First-principles data

Formula, Space group, System, experiment, Method, Remark, Result
InTi2S, R3m, -, -, r²SCAN+D3(BJ)-ATM, -, DOS near EF (about ±0.4 eV) 0.711 states/eV per atom
InPd2, C2/m, -, -, HSEsol, -, DOS near EF (about ±0.4 eV) 0.248 states/eV per atom
ordered Hf3Te0.75S0.25, P1, -, -, r2SCAN, -, DOS near EF (about ±0.4 eV) 0.610 states/eV per atom; formation energy referenced to the I-4 phases of Hf3Te and Hf3S 19.66 meV per atom
Zr5HfP6, C2/m, "W_Zr (site 3 of 3), 1 in 15", -, r²SCAN+SOC, -, DOS near EF (about ±0.4 eV) 0.498 states/eV per atom
L10 CoPt, P4/mmm, -, "ordered moment 1.7 μB (for Co, on a powder)", OFR2, -, DOS near EF (about ±0.4 eV) 1.010 states/eV per atom; spin polarization near the Fermi level -57.07 %; maximum site-projected spin moment 1.916 Bohr magnetons; enthalpy of mixing ΔH_mix with respect to pure Fm-3m cobalt and Fm-3m platinum -92.56 meV per atom
D019 Ir3Mo, -, -, -, r²SCAN+SOC, -, DOS near EF (about ±0.4 eV) 0.620 states/eV per atom
AlPtSc, Pnma, -, -, HSE06, -, DOS near EF (about ±0.4 eV) 0.371 states/eV per atom
Fe2Ir9Ni, P4/mmm, "neutral Ni vacancy, 48-atom cell", -, PBEsol, doubtful, DOS near EF (about ±0.4 eV) 1.185 states/eV per atom; spin polarization near the Fermi level 8.22 %; total magnetic moment per cell 6.135 Bohr magnetons; maximum site-projected spin moment 1.969 Bohr magnetons
AlPt4Sr2Ge3, P-4m2, "neutral V_Pt (site 1 of 3), 30-atom cell", -, PBEsol, -, DOS near EF (about ±0.4 eV) 0.495 states/eV per atom
TiO, P-62m, "In substituting for Ti (6-fold site), 1 in 18", -, r²SCAN+SOC, -, DOS near EF (about ±0.4 eV) 0.152 states/eV per atom
B2 PdAl, Pm-3m, "Sn substituting for Pd, 12.5% Sn", -, HISS, -, DOS near EF (about ±0.4 eV) 0.179 states/eV per atom
Ru4Sc3Si, P4/mmm, -, -, r2SCAN, -, DOS near EF (about ±0.4 eV) 0.682 states/eV per atom
W2B2C, Imm2, -, -, PBEsol, -, DOS near EF (about ±0.4 eV) 0.375 states/eV per atom
BaAg2Al, P63/mmc, "Au substituting for Ag, 1 in 16", -, PBEsol, -, DOS near EF (about ±0.4 eV) 0.556 states/eV per atom
HfZrTa2Te8, P-3m1, "S substituting for Te (site 1 of 4), 1 in 24", -, r²SCAN+D3(BJ), -, DOS near EF (about ±0.4 eV) 0.447 states/eV per atom
InAg3Mg2, Cmmm, -, -, HSEsol, -, DOS near EF (about ±0.4 eV) 0.208 states/eV per atom
Ni5GaSe8, I-4m2, -, -, HSE12s, -, DOS near EF (about ±0.4 eV) 0.370 states/eV per atom
PtPdPTe3, C2/m, -, -, optB88-vdW, -, DOS near EF (about ±0.4 eV) 0.410 states/eV per atom
V2Zr3Ge3, P6_3/mcm, -, -, r2SCAN, -, DOS near EF (about ±0.4 eV) 0.591 states/eV per atom
diniobium carbide (Nb2C), P-3m1, "Pb_Nb, 1 in 18", -, r²SCAN+SOC, -, DOS near EF (about ±0.4 eV) 0.382 states/eV per atom
RhMoZrHf, P4mm, "Pd_Rh, 1 in 8", -, r2SCAN, -, DOS near EF (about ±0.4 eV) 0.744 states/eV per atom
AlPt6Mg, P4/mmm, "neutral V_Al, 32-atom cell", -, r2SCAN, -, DOS near EF (about ±0.4 eV) 0.713 states/eV per atom
Al3Fe2Si, Fd-3m, -, -, r²SCAN+rVV10, -, DOS near EF (about ±0.4 eV) 0.533 states/eV per atom
PtIrCaSi2, P4/nmm, "neutral Si_i, 30-atom cell", -, PBEsol, -, DOS near EF (about ±0.4 eV) 0.317 states/eV per atom